formula & space group & system & measured & theory & remark & result \\
\hline
ferrite (Fe) & - & (001) surface, 5.7 Å film & work function = 4.4 eV ((001) face, approximate value) & PBE & - & workfunction 3.9 eV \\
(010)-oriented Nb$_{3}$AsP$_{2}$ surface & Imm2 & 15.2 Å film & - & PBE & - & specific surface energy 2.4 J m-2 \\
NbMo5 & Cmmm & (010) surface, 4.5 Å film & - & PBE & doubtful: it includes the strain energy of another functional's geometry & specific surface energy 2.6 J m-2 \\
ordered Mg$_{0.25}$Zn$_{0.75}$O & Amm2 & V$_\text{Mg}^{×}$, 32-atom cell & Mg0.25Zn0.75O (alloy, P63mc): band gap = 3.83 eV (film, optical absorption) & HSE06 & - & theoretical widest gap in the density of states around E$_{F}$ 1.542 eV; theoretical E$_{gap}$ (HOMO-LUMO) 0.366 eV; total spin moment per cell 2 μB; largest on-site spin moment 0.394 μB \\